First-principles data

Task: estimate the r2SCAN result for Ba3La2Sb4 (R3).
Answer: net moment 0.00 μB per atom

Task: estimate the r²SCAN+U result for TiTcO₄ (I4₁md, no. 109) (elements: metals).
Answer: energy of the cheapest swap of two unlike atoms -0.01 eV

Q: What does r2SCAN give for Ti2MoN4 (P63/m)?
A: The density is 5.65 g/cm³ and the cohesive energy is 6.16 eV/atom.

Task: estimate the r2SCAN result for Ba₅CuC₂O₂ (P2/m, no. 10).
Answer: energy of formation -0.71 eV per atom

Q: What does r2SCAN give for the (010) surface of TiMn₈Ir₅ (Cmmm, no. 65)?
A: The surface energy is 2.38 J/m².

Task: estimate the r2SCAN result for Ba₂Zn₂SiN₄ (C2/c, no. 15).
Answer: net moment 0.00 μB per atom

Task: estimate the AFQMC on the volume (with the RPA's size correction) result for Be₂As₂O₇ (P1̄, no. 2).
Answer: volume by AFQMC 8.63 Å³ per atom, correction by AFQMC to the volume -0.8 % and bulk modulus by AFQMC 195 GPa

Q: What does r²SCAN+rVV10 give for NaCdInBi2 (P2/m)?
A: The density is 6.88 g/cm³, the energy above competing phases is 46 meV/atom, the cohesive energy is 2.21 eV/atom and the states at Fermi level is 0.06 per eV per atom.

Q: What does r2SCAN give for ScRhCu₂ (P6₃mc, no. 186)?
A: The energy of formation is -0.34 eV per atom.

Task: estimate the r2SCAN result for Fe₃Co (R3̄m, no. 166).
Answer: bulk modulus 195 GPa

Q: What does r2SCAN give for MgIn₂SiN₄ (Pmn2₁, no. 31)?
A: The energy of formation is -0.71 eV per atom.

Q: What does r2SCAN give for Y₂MgO₄ (Fd3̄m, no. 227)?
A: The theoretical least direct gap is 4.47 eV.

Task: estimate the r2SCAN result for the (100) surface of YCoC2 (Amm2) (no spin).
Answer: surface energy 1.98 J/m²

Q: What does r2SCAN give for GaPO₄ (Cmcm, no. 63)?
A: The theoretical least direct gap is 4.73 eV.
In the lab, GaPO4 (P3121) shows a band gap of 7.1 eV.

Q: What does r2SCAN give for PdB₃ (P6₃/mmc, no. 194)?
A: The density is 6.85 g/cm³, the energy above competing phases is 324 meV/atom, the cohesive energy is 5.45 eV/atom and the states at Fermi level is 0.23 per eV per atom.

Q: What does r2SCAN give for ZnGa₂GeP₄ (I4̄, no. 82)?
A: The density is 4.15 g/cm³, the energy above competing phases is 8 meV/atom and the cohesive energy is 3.47 eV/atom.